compound & space group & method & result & experimental value \\
\hline
BiNbO$_4$ & Pnna & r2SCAN+D3 & volume 14 Å³/atom & volume = 13.83 Å³/atom (diffraction) \\
B2 TmCd & - & RPBE & longitudinal speed of sound 3.19 km/s; transverse speed of sound 1.74 km/s; Debye temperature 189 K & - \\